| crystal | space group | case | functional | remark | volume [Å^3/atom] | measured |
|---|---|---|---|---|---|---|
| Ti-W-Al compound Ti₆W₅Al | Immm | uniaxial strain ε = -1.5% along [100] | r2SCAN | - | 15.9 | - |
| Na2ZrTeO6 | R-3 | - | HSE06 | - | 12.0 | - |
| BaIn2 | P6/mmm | - | GAM | doubtful: it relaxed to a cell whose proportions differ from the given one's by over 8% | 35.1 | - |
| Al₆BAs₇ | R3m | +2.25% biaxial strain parallel to (0001) | PBEsol | - | 22.4 | - |
| Ta-W-Mo compound TaW₄Mo₄ | I4/mmm | - | PBEsol | - | 15.7 | - |
| CCl₃F₃Ge | C2/m | - | SevenNet-l3i5+D3(BJ) (machine-learned potential) | - | 22.0 | - |
| In13C2 | R-3m | - | HSE06 | - | 28.5 | - |
| β-mercury sulfide | - | uniaxial strain ε = -2.4% along [111] | r2SCAN | - | 25.9 | unstrained HgS (F-43m): volume 25.05 Å³/atom (diffraction) |